Simulation summary

compound & space group & case & theory & remark & result & measured \\
\hline
LiLa4GaO8(111) surface & Cmmm, no. 65 & - & r2SCAN & - & surface energy 0.91 J/m2 & - \\
Hf6N5(131) surface & C2/m, no. 12 & - & r2SCAN & - & surface energy 1.63 J/m2 & - \\
europium thiosilicate (Eu2SiS4) & P2_1/m, no. 11 & - & HSE06 & - & theoretical band gap 1.98 eV & - \\
Gd5Y3O12 & I2_12_12_1, no. 24 & - & r2SCAN & - & formation energy -3.78 eV/atom & - \\
Sb2OSe2 & P4/nmm & - & HSE06+D3 & - & volume 20.9 Å³/atom & - \\
ZnHfN2 & Pna2_1, no. 33 & temperature: 300, grain: 20 & r2SCAN & - & lattice thermal conductivity along c at 300 K by the Boltzmann equation in r2SCAN 17.32 W/(m K) & - \\
zinc-blende HgSe & F-43m & - & PBEsol & - & net magnetic moment 0.00 μB/atom & - \\
La3PbO & Pm-3m & - & r2SCAN & - & volume 26.2 Å³/atom & - \\
delafossite LaCuO2 & R-3m & - & r2SCAN & - & formation energy -2.50 eV/atom & - \\
Sc3Mg2Zr & P4/mmm, no. 123 & - & anisotropic Eliashberg theory in r2SCAN & - & superconducting temperature by anisotropic Eliashberg theory in r2SCAN, with any correction for spin-orbit coupling 1.2 K & - \\
Sr6CaSn(BO3)6 & R-3, no. 148 & - & harmonic phonons in HSE06 (as a correction to r2SCAN's) & - & root-mean-square displacement of Sr along one axis at 298 K by HSE06 0.094 Å; mean frequency of Sr's vibrations by HSE06 129 cm⁻¹ & - \\
CrSnAsO6 & P4_2nm, no. 102 & - & r2SCAN+U & - & density 6.10 g/cm³; energy above competing phases 28 meV/atom & - \\
CdAlAsSe & R3m, no. 160 & - & HSE06, on the structure from r2SCAN+rVV10 & - & electronic permittivity in HSE06 7.19 & - \\
Cr5Si(010) surface & Cmmm, no. 65 & - & r2SCAN & - & surface energy 1.91 J/m2 & - \\
KNaGdNbO5 & P4/nmm, no. 129 & - & r2SCAN & the magnetic order is undecided & largest atomic moment 6.90 μB; magnetisation 0.62 T; lead of parallel spins over the best other order 0.0 meV per magnetic atom & - \\
ScTaN2(0001) surface & P6_3/mmc, no. 194 & - & r2SCAN & - & work function 3.47 eV & - \\
Ca2YbO3 & P-3m1, no. 164 & - & r2SCAN & - & free path beyond which half of the heat is carried at 300 K by the Boltzmann equation in r2SCAN 16.5 nm; share of the heat-carrying phonons' scattering that is by four-phonon collisions at 300 K by the Boltzmann equation in r2SCAN 7.5 % & - \\
columbite-type tin dioxide & - & - & HSE06 & - & theoretical least direct gap 3.13 eV & SnO2 (Pbcn): band gap 3.74 eV (film, optical transmission) \\
CsAg(NO3)2 & C2/m, no. 12 & - & r2SCANh & - & volume 15.7 Å³/atom & - \\
Ru8Os & I4/mmm, no. 139 & - & r2SCAN & - & density 13.54 g/cm³; energy above competing phases 127 meV/atom; cohesive energy 6.38 eV/atom; states at Fermi level 1.09 per eV per atom & - \\
RuZn5 & Immm, no. 71 & - & r2SCAN & - & bulk modulus 139 GPa & - \\
SmAg3Te3 & R-3, no. 148 & - & r2SCAN+rVV10 & 4f levels left out & theoretical band gap 1.34 eV & - \\
CuGaSnSe4 & I-4, no. 82 & - & r2SCAN, of the electrons alone, at long wavelengths & - & birefringence 0.072; refractive index 3.002 & - \\
Nb2Ru5SiB2 & P4/mbm & - & r2SCAN, with independent particles & - & film's extinction coefficient k at 193 nm 2.42; film's refractive index n at 193 nm 1.85; thickness for an optical density of 3 at 193 nm 44 nm & - \\